KNa₂ in P3̄m1 was studied in r²SCAN, where its phonon-limited resistivity at 300 K equals 11 μΩ cm.
SnVO4 in I41md was studied in r²SCAN, where its shear modulus equals 96 GPa and its Young's modulus equals 250 GPa.
RaMgCrF7 in P21/c was studied in r²SCAN+U (remark: the magnetic order is undecided), where its magnetic moment equals 0.3 μB per atom.
Y₅Os₂O₁₂ in C2/m was studied in r²SCAN, where its largest atomic moment equals 0.70 μB, its magnetisation equals 0.00 T and its lead of parallel spins over the best other order equals -27 meV per magnetic atom.
Within r²SCAN+rVV10, a NiRhGe(210) slab in Pnma (spin-paired calculation) is found to have a surface energy of 2.0 J/m².
Cu₃TaSe₂S₂ in Cmm2 was studied in r²SCAN, where its density equals 5.68 g/cm³, its energy above competing phases equals -2 meV/atom and its cohesive energy equals 4.49 eV/atom.
Within isotropic Eliashberg theory in r²SCAN, YAuZn₄ in P6̄m2 is found to have a superconducting temperature by isotropic Eliashberg theory in r2SCAN of 2.0 K.
Dy₂Te₄O₁₁ in C2/c was studied in HSE, where its volume equals 15 Å³ per atom. When it is measured, the volume is 14.40 Å³/atom (diffraction).
Within r²SCAN, Ca₆ZrO₈ in Fm3̄m is found to have a formation energy of -3.3 eV per atom.
Within r²SCAN, BaAgIn₆ in P4/mmm is found to have a magnetic moment of 0.0 μB per atom.
Within DD-RSH-CAM with spin-orbit coupling, ordered Ge₀.₁₂₅Si₀.₈₇₅ in P4̄3m is found to have a calculated excess of the least direct gap over the band gap by DD-RSH-CAM of 0.00 eV.
The (1-10) surface of Ni7PdSi8 in P-1 (no spin) was studied in r²SCAN, where its work function equals 4.5 eV.
Within r²SCAN, for the best-conducting or the mean polarisation, Sc₂BiSe in I4₁/amd (remark: above a zero of ε1 at 1.08 eV that is too damped to count) is found to have an energy of the lowest plasmon for the best-conducting or the mean polarisation of 16.70 eV.
PdCu₅Al₂ in P4̄m2 was studied in r²SCAN, from the optical spectrum, where its plasma energy of the free electrons equals 8.14 eV.
Ca₂VO₃ in Immm was studied in r²SCAN, where its shear modulus equals 82 GPa and its Young's modulus equals 202 GPa.
Within perturbation theory (r²SCAN), SnGe₂O₆ in P4₂/mnm (temperature: 900, bands: hse06, carriers: holes, doping: 19) is found to have an electronic permittivity, as AMSET was given it of 4.1.
sulvanite-type Cu₃TaTe₄ was studied in HSE, where its calculated band gap equals 1.9 eV.
Within G₀W₀@r²SCAN, with spin-orbit coupling where it matters, averaged at 300 K, over all directions, GaSbTe in Pnma is found to have a mean electron mass by G0W0 of 0.239 mₑ.
phenacite-type Ge₃N₄ was studied in HSE, where its calculated band gap equals 3.7 eV.
Within r²SCAN, YMnB in P4/nmm is found to have a density of 5.11 g/cm³, an energy above competing phases of 50 meV/atom, a cohesive energy of 4.83 eV/atom and a states at Fermi level of 0.53 per eV per atom.
Y2Pd2In in P4/mbm was studied in r²SCAN, where its volume equals 22 Å³ per atom.
Within HSE, Ag₂GaAlO₄ in P3̄m1 is found to have a calculated band gap of 2.4 eV.
Within r²SCAN, Reuss's bound at 300 K, Cd₂MnTe₃ in P3m1 is found to have a Reuss bulk modulus at 300 K by r2SCAN of 39.5 GPa.
Cs₂S₂ in Immm was studied in Boltzmann equation in r²SCAN, where its mean width of the phonons, as a share of their frequency, at 300 K by the Boltzmann equation in r2SCAN equals 12.32 %.
MnAl₂O₄ spinel in Fd3̄m (temperature: 300) was studied in r²SCAN+U, where its share of the heat-carrying phonons' scattering that is by four-phonon collisions at 300 K by the Boltzmann equation in r2SCAN+U equals 3.0 % and its free path beyond which half of the heat is carried at 300 K by the Boltzmann equation in r2SCAN+U equals 58.3 nm.
Within r²SCAN, Cu2MnSe4 in P-3m1 is found to have a volume of 21 Å³ per atom.
ZnSnN₂ in P3m1 (temperature: 300) was studied in r²SCAN, where its lattice thermal conductivity in its best direction at 300 K by the Boltzmann equation in r2SCAN equals 8.18 W/(m K), its mean lattice thermal conductivity with one isotope of each element at 300 K by the Boltzmann equation in r2SCAN equals 7.75 W/(m K), its share of the heat-carrying phonons' scattering that is by four-phonon collisions at 300 K by the Boltzmann equation in r2SCAN equals 11.0 %, its free path beyond which half of the heat is carried at 300 K by the Boltzmann equation in r2SCAN equals 35.9 nm, its lattice thermal conductivity along a at 300 K by the Boltzmann equation in r2SCAN equals 7.37 W/(m K) and its lattice thermal conductivity along b at 300 K by the Boltzmann equation in r2SCAN equals 7.37 W/(m K).
SrZrO3 in Pnma was studied in DD-r²SCANH with spin-orbit coupling, where its excess of the least direct gap over the band gap by DD-r2SCANH equals 0.03 eV.
Within strained cells' levels (r²SCAN, without spin-orbit coupling), ZnAs2 in P21/c is found to have an electrons' deformation potential of 3.0 eV.
Hf₂ZrGeO₈ in I4̄2m was studied in r²SCAN, where its bulk modulus equals 224 GPa.
Within r²SCAN, for the best-conducting or the mean polarisation, BaPd₂In₃ in Cmcm is found to have an energy of the lowest plasmon for the best-conducting or the mean polarisation of 10.51 eV.
Within r²SCAN, MoPt in Pmma is found to have a bulk modulus of 296 GPa.